The point defect Ti_Cr in Ca₂CrTaO₆ (C2/m, No. 12) (1 of 4 replaced) was studied in r²SCAN (remark: not the ground state), where its lattice constant a equals 9.455 Å, its lattice constant b equals 5.483 Å, its lattice constant c equals 5.498 Å, its mean distance from the doped site to its 6 nearest neighbours equals 2.003 Å and its change in volume per atom equals 0.799 %. The point defect As_N in In₄NP₃ (Amm2, No. 38) (1 of 4 replaced) was studied in r²SCAN, where its lattice constant a equals 4.062 Å, its lattice constant b equals 8.152 Å, its lattice constant c equals 11.46 Å, its mean distance from the doped site to its 4 nearest neighbours equals 2.660 Å and its change in volume per atom equals 3.306 %. The point defect Pb_Sb in La₂Ni₄SbAs₃ (P-4m2, No. 115) (1 of 4 replaced) was studied in r²SCAN, where its lattice constant a equals 4.292 Å, its lattice constant c equals 9.717 Å, its mean distance from the doped site to its 4 nearest neighbours equals 2.561 Å and its change in volume per atom equals 0.423 %. Within r²SCAN, Sb substituting for Cd (site 1 of 3) in Cd3HgSe3Te (P3m1) (8.33% Sb) is found to have a lattice constant a of 4.443 Å, a lattice constant c of 14.47 Å, a mean distance from the doped site to its 4 nearest neighbours of 2.902 Å and a change in volume per atom of 1.398 %. WSi₇GeC₇ (Cm, No. 8) (middle impurity pair) was studied in r²SCAN, where its lattice constant a equals 11.30 Å, its lattice constant b equals 6.382 Å, its lattice constant c equals 11.81 Å and its shortest distance between the two Ge atoms equals 4.589 Å. La₂CuSbS₅ (Ima2, No. 46) was studied in r²SCAN, where its lattice constant a equals 13.30 Å, its lattice constant b equals 7.605 Å and its lattice constant c equals 7.707 Å. As measured, La2CuSbS5 (Ima2) has a = 13.382, b = 7.558, c = 7.635 Å (single crystal, 293 K, single-crystal X-ray diffraction, on the paper's own axes). Within r²SCAN, the point defect Au_Cd in orthorhombic copper cadmium germanium sulfide (25% Au substitution) is found to have a lattice constant a of 7.663 Å, a lattice constant b of 6.509 Å, a lattice constant c of 6.298 Å, a mean distance from the doped site to its 4 nearest neighbours of 2.498 Å and a change in volume per atom of -0.799 %. Within r²SCAN, the point defect P_S (next to 1 Cu and 3 Rh) in Rh₃Cu₃S₈ (R-3m, No. 166) (3.12% P substitution) is found to have a lattice constant a of 6.887 Å, a lattice constant c of 17.11 Å, a mean distance from the doped site to its 4 nearest neighbours of 2.287 Å and a change in volume per atom of -0.279 %. Within HSE, CsScHgF₆ (P312, No. 149) is found to have a lattice constant a of 5.957 Å. Hf₃Ni₂Si₄ (C2/m, No. 12) was studied in r²SCAN, where its lattice constant a equals 9.559 Å, its lattice constant b equals 3.905 Å, its lattice constant c equals 7.592 Å, its density equals 9.485 g/cm³, its mean distance to the nearest neighbour equals 2.386 Å and its β of the conventional cell equals 109.0 °. The point defect Cd_Al (next to 8 Al, 2 Nb, 1 Ta and 1 W) in TaNbWAl₉ (Fmm2, No. 42) (1 of 27 replaced) was studied in r²SCAN, where its lattice constant a equals 5.422 Å, its lattice constant b equals 8.458 Å, its lattice constant c equals 16.27 Å, its mean distance from the doped site to its 12 nearest neighbours equals 2.842 Å and its change in volume per atom equals 0.973 %. Within r2SCAN+D3(BJ), CrS2 (P-3m1) is found to have a lattice constant a of 3.066 Å, a density of 3.999 g/cm³, a mean distance to the nearest neighbour of 2.288 Å and a mean distance from Cr to its 6 nearest neighbours of 2.288 Å. MnFe₅Ni₆ (P4/mmm, No. 123) was studied in GGA-PBEsol, where its lattice constant a equals 2.457 Å and its lattice constant c equals 21.27 Å. Within r²SCAN, FrCdCl₃ (P6₃/mmc, No. 194) is found to have a lattice constant a of 7.460 Å and a lattice constant c of 6.502 Å. The point defect Cd_Ag in CaAgBi (Cmc2₁, No. 36) (1 of 8 replaced) was studied in r²SCAN, where its lattice constant a equals 4.863 Å, its lattice constant b equals 8.527 Å, its lattice constant c equals 7.788 Å, its mean distance from the doped site to its 7 nearest neighbours equals 3.124 Å and its change in volume per atom equals 1.119 %. The point defect Cd_Ag in RbAgHgSe₂ (C2/m, No. 12) (1 of 6 replaced) was studied in r²SCAN, where its lattice constant a equals 13.90 Å, its lattice constant b equals 4.507 Å, its lattice constant c equals 10.07 Å, its mean distance from the doped site to its 6 nearest neighbours equals 2.956 Å and its change in volume per atom equals 1.314 %.